Task: estimate the r²SCAN-L result for Sc3Ir2Zn [P4/mmm].
Answer: formation energy -0.9 eV per atom

Q: What does DFT-HSE06 give for W5SiN6 [P3m1]?
A: The density of states within about 0.4 eV of the Fermi level is 0.408 states/eV per atom.

Task: estimate the PET-OMat-S (machine-learned potential) result for Zn3Cd3SSe5 [P3m1] (remark: without LO-TO splitting).
Answer: highest zone-center phonon 297 cm⁻¹

Q: What does DFT-r2SCAN give for Nb [Im-3m]?
A: The lattice constant a is 3.302 Å, the density is 8.574 g/cm³, the mean distance to the nearest neighbour is 2.859 Å, the shortest distance from Nb to its first shell of neighbours is 2.859 Å and the longest distance from Nb to its first shell of neighbours is 2.859 Å.
When it is measured, a = 3.3 Å (body-centred cubic, 300 K, X-ray diffraction) and the density is 8.57 g/cm³ (bc cubic, 293 K).